Calculations on InAlSb2 (P-4m2) (+1% biaxial strain in the (001) plane) with DFT (r2SCAN) yield a lattice parameter along the a axis of 4.544 Å, a length of lattice vector c of 6.303 Å, a density ρ of 4.917 g/cc, an average nearest-neighbor distance ⟨dNN⟩ of 2.736 Å, a distance from aluminum to the closest atom in its first coordination shell of 2.706 Å and a longest Al bond length in the first coordination shell of 2.706 Å.
Calculations on Al7P4As3 (R3) with SevenNet-l3i5 (machine-learned potential) yield a mean atomic volume of 22 Å³ per atom.
Calculations on LaPdGeN (P4/nmm) with hybrid DFT (HSE06) yield a calculated energy band gap of 0.0 eV.
Calculations on Sc2HfN3 (Immm) with MACE-MPA-0 (machine-learned potential) yield a mean atomic volume of 11 Å³ per atom.
With DFT (r2SCAN), we obtain for HfMoSi2C4 (P3m1) (-1% biaxial strain in the (0001) plane) a lowest optical phonon frequency at Γ (imaginary shown as negative) of 31.79 cm⁻¹.
Calculations on Sc3BiSeTe5 (Cm) (+2% equibiaxial strain in (100), other strain components zero) with hybrid DFT (HSE06) yield a calculated smallest valence-to-conduction band gap at the same k-point of 1.435 eV.
Calculations on silicon phosphide (P-3m1) with r2SCAN+D3(BJ) (remark: without LO-TO splitting) yield a maximum zone-center phonon frequency (no LO-TO splitting) of 563 cm⁻¹. Experimentally, SiP (Cmc21) has a highest zone-centre phonon of 554 cm⁻¹ (polarised Raman).
With PET-OMAD-S (machine-learned potential), we obtain for MgZn3S4 (P-4m2) an enthalpy of formation of -1.0 eV per atom.